First-principles data

According to LAK, HfZr2CrN4 (space group P4mm) (remark: not the ground state) has a DOS near E$_{F}$ (about ±0.2 eV) of 0.291 states/eV per atom, a spin polarisation of the electronic states near the Fermi level of 16.04 % and a largest on-site spin moment of 3.140 μ_B. Experimentally, ZrO2 (Fm-3m) has a band gap of 5.8 eV (cubic fluorite, indirect). At the HSE06 level, cubic ZrO$_{2}$ (space group Fm-3m, cubic) shows a computed band-gap energy of 5.03 eV. According to PBE+U, Sr$_{2}$CoB$_{6}$O$_{12}$ (space group R-3, rhombohedral) has a computed band gap on the k-point mesh, which may exceed the true gap (0 if below 0.1 eV) of 3.36 eV. Experimentally, TlTi5Se8 (C2/m) at ambient pressure has a volume of 21.22 Å³/atom (diffraction). At the PET-MAD-S 1.6 (machine-learned potential) level, TlTi$_{5}$Se$_{8}$ (space group C2/m, monoclinic) (1 GPa) shows a mean atomic volume of 21.3 Å3/atom.